First-principles data

ordered Sc0.8Al0.2N (I4/mmm) by r2SCAN -> direction-averaged hole mass m_h (harmonic mean) 0.353 m_0
BaSrHf2O6 (Fm-3m) by PBEsol -> calculated band gap E_g 3.6 eV
LaFeTe3 (Pm-3m) by PET-OMat-S (machine-learned potential) -> E_f -0.5 eV per atom
ordered In0.5Al1.5O3 (R3) by GW (G0W0 from PBE) -> calculated smallest valence-to-conduction band gap at the same k-point 5.638 eV
CoRuCu4 (R-3m) by MACE-MPA-0 (machine-learned potential) -> elastic constant C11 57.56 GPa, elastic constant C12 104.2 GPa, elastic constant C13 97.87 GPa, elastic constant C33 140.8 GPa, elastic constant C44 42.51 GPa
TiCuAl2 (Imm2) by r2SCAN -> average DOS within approximately ±0.2 eV of the Fermi level 0.791 states/eV per atom, average Fermi velocity 3.525 10⁵ m/s
IrV2NbO8 (C2/m) by SCAN -> magnetization M 0.2 μB/atom
Ta4AlTe8 (F-43m) by PBE -> calculated band gap E_g 0.0 eV
GaAl6As7 (R3m) by PBE+D3(BJ) -> conduction-band effective mass 0.10 m_0
bromargyrite (silver monobromide) by CHGNet 0.3.0 (machine-learned potential) -> atomic volume 25 A^3/atom; vs lab value: volume 24.07 Å³/atom (diffraction)
rocksalt yttrium monoselenide (Fm-3m) by PET-OMat-S (machine-learned potential) -> atomic volume 24 A^3/atom; vs lab value: volume 23.19 Å³/atom (diffraction)
Ga4Al2P5As (Cm), +2% biaxial strain in the (001) plane by GW (G0W0 from PBE) -> calculated band gap E_g 1.8 eV